Compound	Symmetry	Case	Functional	Result	measured
indium(III) bromide	C2/m	-	revPBE+D3	a 6.733 Å; lattice constant b 11.662 Å; c 6.659 Å; β angle 109.29 degrees	a = 6.646, b = 11.641, c = 6.633 Å (diffraction, on the paper's own axes)
chalcopyrite copper aluminum sulfide	-	-	r2SCAN+D3	cell volume per atom 18.1 Å^3/atom	volume = 18.38 Å³/atom (diffraction)
β-silver(I) telluride	-	-	r2SCAN, corrected for spin-orbit coupling	E_f -0.09 eV/atom	formation enthalpy = -36 kJ/mol (298.15 K)
sulvanite copper niobium selenide	-	-	vdW-DF3-opt2	E_f -0.48 eV/atom	-
α-germanium monoselenide	Pnma	-	r2SCAN+rVV10	cell volume per atom 23.6 Å^3/atom	volume = 22.57 Å³/atom (diffraction)
thulium nickel borocarbide	I4/mmm	-	BEEF-vdW	longitudinal sound speed 5.84 km s⁻¹; transverse acoustic velocity 2.97 km s⁻¹; Debye temp. 442 K	TmNi2B2C (phase not stated): Debye temperature = 320 K (1.5 to 400 K, calorimetric, specific heat)
Na2ZnGe2Se6	I4/mcm	after r2SCAN+rVV10 structural relaxation	r2SCAN0	calculated E_gap 3.11 eV	Na2ZnGe2Se6 (tetragonal): band gap = 2.36 eV
BaFe2Se3	Pnma	-	PBE0	calculated direct gap E_g^dir 2.72 eV	band gap = 0.25 eV (single crystal, 300 K, optical conductivity onset from reflectivity)